Computed values

When PdCuSn2 (P-3m1) is calculated with r²SCAN, the E_form is -0.2 eV per atom. We ran GGA-PBE on Sn4Sb3As (Pm-3m) and found that its E_form is 0.0 eV per atom. When NbVC (P3m1) is calculated with r²SCAN, the E_form is -0.5 eV per atom. When HfZrCAs (P4/mmm) is calculated with GGA-PBEsol, the E_form is -0.6 eV per atom. We ran GGA-PBEsol on CdBeSSe (P3m1) and found that its E_form is -0.7 eV per atom. We ran GGA-PBEsol on NbTiMo2 (Fm-3m) and found that its E_form is -0.1 eV per atom. When SnSi3 (R3m) is calculated with PET-MAD-S 1.6 (machine-learned potential), the E_form is 0.1 eV per atom. When CsRbO6Br2 (R3m) is calculated with MACE-MPA-0 (machine-learned potential) (remark: doubtful: it relaxed to a cell whose proportions differ from the given one's by over 8%), the E_form is -0.8 eV per atom. We ran PET-OMAD-S (machine-learned potential) on CaCu2Si2 (I4/mmm) and found that its E_form is -0.5 eV per atom. We ran r²SCAN on ZrVWC2 (R3m) and found that its E_form is -0.5 eV per atom. We ran GGA-PBEsol on MgZn3O4 (Cm) and found that its E_form is -1.8 eV per atom. We ran DFT-LDA on V3MoAl2N2 (P3m1) (remark: doubtful: it includes the strain energy of another functional's geometry) and found that its E_form is -1.0 eV per atom. When β′-CuZn is calculated with r2SCAN+SOC, the E_form is -0.1 eV per atom. Experimentally, CuZn (Pm-3m) has a formation enthalpy of -23.9 kJ/mol. When A15 Mo3Ga is calculated with MACE-MPA-0 (machine-learned potential), the E_form is -0.2 eV per atom. Experiment gives it a formation enthalpy of -66.4 kJ/mol (powder, high-temperature direct synthesis calorimetry). When MoNbAlC (P-6m2) is calculated with GGA-PBEsol, the E_form is -0.4 eV per atom. We ran GGA-PBEsol on Sr3Ca (Pm-3m) and found that its E_form is 0.0 eV per atom. We ran r²SCAN on CaPbF6 (calcium hexafluoroplumbate(IV)) (Fm-3m) and found that its E_form is -2.9 eV per atom. When L12 LaSn3 (Pm-3m) is calculated with revPBE, the E_form is -0.5 eV per atom. In experiments on it, the formation enthalpy is -243 kJ/mol (give or take 0.021, by direct calorimetry). We ran PET-OMAD-S (machine-learned potential) on LaRu2Si2 (I4/mmm) and found that its E_form is -0.9 eV per atom. We ran GGA-PBEsol on EuGe2-type calcium disilicide (P-3m1) and found that its E_form is -0.4 eV per atom. In the lab, CaSi2 (6-layer polytype, R-3m) shows a formation enthalpy of -113.4 kJ/mol (powder, 298 K, Knudsen effusion mass spectrometry and microbalance). When NaSnSi (P4/nmm) is calculated with GGA-PBEsol, the E_form is 0.1 eV per atom. When La3LuS4 (Pm-3m) is calculated with GGA-PBEsol, the E_form is -2.1 eV per atom. We ran WC on VFeSb (F-43m) and found that its E_form is -0.3 eV per atom. When InBP2 (P-4m2) is calculated with GGA-PBEsol, the E_form is 0.1 eV per atom.